Computed values

- Zr(Se1−xOx)2 (x = 0.076) in P-3m1, trigonal, substitutionally disordered alloy: r2SCAN+rVV10 mean atomic volume 25.2 Å3/atom
- beta-Mn2V2O7 in C2/m: r2SCAN+U mean atomic volume 12.7 Å3/atom [measured: volume 12.85 Å³/atom (diffraction)]
- Pb0.886Ge0.114Te in Fm-3m, random alloy: r2SCAN+rVV10 mean atomic volume 33.6 Å3/atom
- orthorhombic scandium monocarbide in Pnma, orthorhombic: r²SCAN mean atomic volume 12.4 Å3/atom
- trigonal La2Co3 in P-3m1, trigonal: r2SCAN+rVV10 mean atomic volume 22.7 Å3/atom [measured: La2Co3 (Cmce): volume 19.59 Å³/atom (diffraction)]
- tetragonal EuNi2Ge2 in I4/mmm, tetragonal: r²SCAN mean atomic volume 16.9 Å3/atom
- SrMoxGe1−xO3 (x = 0.5) in P4/mmm, tetragonal, substitutionally disordered alloy: r2SCAN+U mean atomic volume 12.0 Å3/atom
- AlxRu1−xAs (x = 0.867) in F-43m, cubic, substitutionally disordered alloy: r²SCAN mean atomic volume 22.6 Å3/atom
- ZrxY1−xIrSi (x = 0.75) in Pnma, orthorhombic, substitutionally disordered alloy: r²SCAN mean atomic volume 16.5 Å3/atom
- Zr5Si1.5Ir1.5 in P63/mcm, random alloy: r²SCAN mean atomic volume 19.5 Å3/atom
- wurtzite beryllium oxide in P63mc, hexagonal: r²SCAN mean atomic volume 6.8 Å3/atom [measured: volume 6.90 Å³/atom (diffraction)]
- Mo1.5V1.5Ge in Pm-3n, random alloy: r²SCAN mean atomic volume 14.1 Å3/atom